- CsRbSn2O3 (space group R-3m): PBEsol Debye temperature (elastic) 227.6 K
- MgGa (space group C2/m, no. 12), under uniaxial strain of -0.8% in the [001] direction: LDA DOS within ~0.2 eV of EF 0.370 states/eV per atom, mean carrier speed at the Fermi energy 10.70 10⁵ m/s
- Ti4MoGeSi2 (space group Cmmm, no. 65): LDA computed band gap Eg 0.00 eV
- In2Al3N5 (space group C2/m, no. 12): r²SCAN harmonic mean of the directional hole effective masses 0.603 mₑ
- TiIrCuAl5 (space group P3m1, no. 156), biaxial ε∥ = +2%, (0001) plane: PET-OMAD-S (machine-learned potential) cell volume per atom 15.7 A^3/atom
- TaPtSe4 (space group P2/m, no. 10): r2SCAN+D3(BJ) D_calc 8.448 g/cc, mean NN distance 2.547 angstrom
- HfCrN (space group P4/nmm, no. 129), under uniaxial strain of +1% in the [001] direction: r2SCAN+rVV10 DOS within ~0.2 eV of EF 0.471 states/eV per atom, strain-induced change in total energy 1.164 meV/atom, tension-positive uniaxial stress 3.690 GPa
- HgZn3Se4 (space group I-42m): PET-MAD-S 1.6 (machine-learned potential) Hill-averaged shear modulus GH 24.83 GPa, Young's modulus E in the Hill approximation 65.06 GPa, C11 78.23 GPa, C12 46.60 GPa, C13 46.70 GPa, C33 77.39 GPa
- CoAl (space group R-3m): PET-OMat-S (machine-learned potential) cell volume per atom 12.4 A^3/atom
- CrFePt6 (space group P4/mmm, no. 123): PBEsol+SOC DOS within ~0.2 eV of EF 1.225 states/eV per atom, largest local spin magnetic moment μ_spin 3.195 μ_B, maximum magnitude of the site-projected orbital moment 0.137 μ_B
- Mg5Sn3 (space group P4/mmm): HSEsol cell volume per atom 23.1 A^3/atom
- C14H4F6N4 (space group P-1, no. 2): optPBE-vdW computed band gap Eg 2.04 eV
- TiSe5 (space group Cmcm, no. 63), under biaxial strain of +2.4% in the (010) plane, other dimensions fixed: rev-vdW-DF2 strain-induced change in total energy 10.63 meV/atom, mean in-plane stress (negative in compression) 2.878 GPa
- ZrVMo2N4 (space group P2/m), P2/m order with 44% unlike pairs: r²SCAN unit-cell parameter a 4.976 angstrom, lattice parameter b 2.911 angstrom, lattice parameter c 5.642 angstrom, D_calc 7.927 g/cc, mean NN distance 2.149 angstrom
- BaAg2SiO3Se (space group Cmm2, no. 35), biaxial ε∥ = -2%, (100) plane: PBEsol computed direct band gap 0.446 eV
- AuCuPdSn (space group Ama2): PBEsol (remark: doubtful: two programs disagree under PBEsol) 193 nm refractive index 1.427
- C10H16O5 (space group P1, no. 1), under 0.5 GPa pressure: rVV10 (remark: doubtful) lattice parameter b 6.595 angstrom
- YSbO4 (space group I41/amd): PBEsol electron effective mass 0.38 mₑ
- CdZnSSe (space group P63mc, no. 186), biaxial ε∥ = +2%, (10-10) plane: HSE06 computed band gap Eg 2.04 eV; vs experimental value: Cd0.5Zn0.5S0.5Se0.5 (wurtzite, P63mc): band gap 2.43 eV (film, 300 K, optical transmission)
- Li2NiPbO4 (space group P2/m): r²SCAN (remark: doubtful) harmonic mean of the directional hole effective masses 1.512 mₑ
- C6H14Fe2N4O4Te2 (space group P-1): rVV10 cell volume per atom 11.7 A^3/atom
- VIn4 (space group Im-3m): SCAN magnetic moment per atom 0.20 μ_B/atom
- C10H4N2S2 (space group P-1, no. 2): r2SCAN+D3(BJ) unit-cell parameter a 3.768 angstrom, lattice parameter b 7.408 angstrom, lattice parameter c 8.062 angstrom, D_calc 1.619 g/cc, mean NN distance 1.238 angstrom, minimum distance from H to its nearest neighbors 1.080 angstrom
- Ti2CrCoPt2Al2 (space group Pmmm, no. 47): AM05 magnetic moment per atom 0.06 μ_B/atom
- AgCu7 (space group P-6m2, no. 187), under 9 GPa pressure: PBEsol DOS within ~0.2 eV of EF 0.313 states/eV per atom
- Cs2TiF2Cl4 (space group C2/m): r²SCAN D_calc 3.165 g/cc, mean NN distance 2.376 angstrom, unit-cell parameter a 12.40 angstrom, lattice parameter b 7.115 angstrom, lattice parameter c 7.213 angstrom, conventional unit-cell parameter β 125.5 degrees
- LuNiSi (space group I41md, no. 109): r²SCAN cell volume per atom 17.0 A^3/atom
- Sn2Pt3S5Se5 (space group P3m1), at 4 GPa: r2SCAN+D3(BJ) unit-cell parameter a 3.662 angstrom, lattice parameter c 25.61 angstrom, D_calc 7.693 g/cc, mean NN distance 2.502 angstrom, minimum distance from S to its nearest neighbors 2.414 angstrom, largest S–ligand distance in the first coordination shell 2.570 angstrom
- cubic Laves phase YCo2 (space group Fd-3m): MACE-MPA-0 (machine-learned potential) cell volume per atom 15.4 A^3/atom; vs experimental value: volume 15.65 Å³/atom (diffraction)
- PtZn (space group Pmmn): PBEsol Debye temperature (elastic) 265.6 K
- CdSnP2 chalcopyrite, biaxial ε∥ = -3%, (001) plane: r²SCAN strain-induced change in total energy 13.23 meV/atom, mean in-plane stress (negative in compression) -2.790 GPa
- AgPAsN (space group C2), C2 order with 50% unlike pairs: rMS-RPBEl (remark: doubtful: it includes the strain energy of another functional's geometry) formation enthalpy 0.27 eV/atom